Calculated properties

| formula | space group | system | functional | remark | result | measured |
|---|---|---|---|---|---|---|
| CdHg$_3$Zn$_2$Se$_6$ | P3m1, trigonal | - | HSE06 | - | calculated direct gap E$_g$,dir 0.604 eV | - |
| Co3BN3 | P4/mmm | - | rVV10 | not the ground state | electronic density of states near the Fermi level (within about 0.2 eV) 0.745 states/eV per atom; electron spin polarization in an energy window around E$_F$ -4.16 %; largest on-site spin moment 1.252 μ_B | - |
| HfSi$_3$C$_2$Ge$_2$ | P3m1, trigonal | - | r2SCAN | - | electronic density of states near the Fermi level (within about 0.2 eV) 0.282 states/eV per atom | - |
| half-Heusler MnPdSb | F-43m | spins alternating (111) planes | PBE | - | net magnetization 0.00 Bohr magnetons per atom | MnPdSb (C1b, F-43m): saturation moment per atom = 1.32 μB |
| SnS | - | sheet | PBEsol | - | IP 4.41 eV | - |
| 2H-CuInO$_2$ | P6$_3$/mmc, hexagonal | -3% biaxial (0001) strain at constant perpendicular cell length | PET-OMAD-S (machine-learned potential) | without LO-TO splitting | highest-frequency Γ mode without LO–TO splitting 755 1/cm | unstrained CuInO2 (3-layer polytype, R-3m): highest zone-centre phonon = 678 cm⁻¹ (powder, Raman) |
| Li$_7$Ag$_2$N$_3$ | R-3m, rhombohedral | [1-100]–[0001] shear strain: +5.4% | mBJ | - | calculated direct gap E$_g$,dir 2.242 eV | - |
| Bi$_2$RuFeO$_6$ | R3, rhombohedral | +0.8% [0001] uniaxial strain | PBE | - | electronic density of states near the Fermi level (within about 0.2 eV) 0.671 states/eV per atom; electron spin polarization in an energy window around E$_F$ -3.24 %; largest on-site spin moment 3.680 μ_B; energy relative to the unstrained structure 0.407 meV/atom; uniaxial stress (+ tensile, − compressive) 0.510 GPa | - |
| BaZrSe$_3$ | P6$_3$/mmc, hexagonal | - | PW91 | doubtful: it includes the strain energy of another functional's geometry | formation energy per atom -1.75 eV/atom | - |
| LiTaS$_3$ | R3c, rhombohedral | - | PET-OMAD-S+D3(BJ) (machine-learned potential) | - | formation energy per atom -1.11 eV/atom | - |
| CoCuAl | Imma, orthorhombic | - | PET-OMat-S (machine-learned potential) | without LO-TO splitting | highest-frequency Γ mode without LO–TO splitting 407 1/cm | - |
| L12 LaPb3 | Pm-3m | +1% biaxial strain in the (001) plane | r2SCAN | - | electronic density of states near the Fermi level (within about 0.2 eV) 0.637 states/eV per atom; energy relative to the unstrained structure 0.784 meV/atom; average in-plane stress (tensile positive) 0.448 GPa | - |
| MoCoNiSi$_3$ | R3m, rhombohedral | biaxial ε$_∥$ = +1.6%, (0001) plane | PBEsol | - | V/N 13.6 Å3/atom | - |
| Al$_8$AsPSb$_6$ | Amm2, orthorhombic | [001]–[100] shear strain: +3.6% | r2SCAN | - | energy relative to the unstrained structure 4.986 meV/atom; τ$_{shear}$ 1.621 GPa | - |
| PbTiN$_2$ | R-3m, rhombohedral | at 8 GPa | LDA | - | V/N 11.9 Å3/atom | - |
| ordered Hf$_{0.5}$Zr$_{0.5}$N | P4mm, tetragonal | biaxial ε$_∥$ = +1%, (001) plane | PBEsol | - | cell length a 3.224 Å; c-axis length 13.56 Å; density 10.52 g/cm^3; mean NN distance 2.247 Å; shortest bond length from Zr to its first coordination sphere 2.276 Å; largest Zr–ligand distance in the first coordination shell 2.301 Å | - |
| RbKNb$_2$O$_6$ | P4/mmm, tetragonal | -1.6% [001] uniaxial strain | r2SCAN | - | energy relative to the unstrained structure 4.204 meV/atom; uniaxial stress (+ tensile, − compressive) -6.622 GPa | - |
| ordered Sn$_{0.5}$Si$_{0.5}$O$_2$ | Cmmm, orthorhombic | - | rigid-ion Morse (force field) | without LO-TO splitting | highest-frequency Γ mode without LO–TO splitting 939 1/cm | - |
| AlB2-type TiB$_2$ | P6/mmm, hexagonal | - | PBEsol | - | density 4.588 g/cm^3; mean NN distance 1.949 Å; cell length a 3.019 Å; c-axis length 3.187 Å; mean distance between the titanium site and the 12 closest atoms 2.361 Å | density = 4.5 g/cm³ (pore-free), a = 3.03, c = 3.23 Å |
| Al$_3$P$_2$As | Imm2, orthorhombic | biaxial ε$_∥$ = +0.8%, (001) plane | LDA | - | largest P–ligand distance in the first coordination shell 2.373 Å; strain perpendicular to the (001) plane -0.838 % | - |
| NaTaS$_3$ | Amm2, orthorhombic | - | PBEsol | - | formation energy per atom -0.90 eV/atom | - |
| ordered Mg$_{0.5}$Zn$_{0.5}$O | P-4m2, tetragonal | biaxial ε$_∥$ = +1%, (001) plane | SCAN | - | V/N 11.7 Å3/atom | - |
| Na$_3$LiEu$_2$Si$_8$ | Ima2, orthorhombic | - | PBE+U | - | V/N 23.5 Å3/atom | - |
| cubic PbTiO3 | Pm-3m | started as Pm-3m | LDA+U | - | V/N 11.9 Å3/atom | PbTiO3 (P4mm): volume = 12.67 Å³/atom (158 K, diffraction) |